When rock-salt ytterbium monotelluride is calculated with r2SCAN, from the elastic constants, the polycrystalline P-wave velocity V_P is 3.22 km s⁻¹, the polycrystalline transverse sound velocity is 1.96 km s⁻¹ and the Debye temperature θ_D calculated from elastic constants is 202 K.

When double perovskite strontium copper tellurate is calculated with r2SCAN+U, from the elastic constants, the polycrystalline P-wave velocity V_P is 5.83 km s⁻¹, the polycrystalline transverse sound velocity is 3.01 km s⁻¹ and the Debye temperature θ_D calculated from elastic constants is 427 K. In experiments on it, the Debye temperature is 381 K (polycrystal, calorimetric, T^3 term of the heat capacity below 10 K).

When Ag1 In1 Te4 Zn2 in I-42m, no. 121 is calculated with r2SCAN+rVV10, from the elastic constants, the polycrystalline P-wave velocity V_P is 3.53 km s⁻¹, the polycrystalline transverse sound velocity is 1.77 km s⁻¹ and the Debye temperature θ_D calculated from elastic constants is 187 K.

When Be4Se3S in P-4m2 is calculated with r2SCAN+rVV10, from the elastic constants, the polycrystalline P-wave velocity V_P is 6.54 km s⁻¹, the polycrystalline transverse sound velocity is 3.94 km s⁻¹ and the Debye temperature θ_D calculated from elastic constants is 508 K.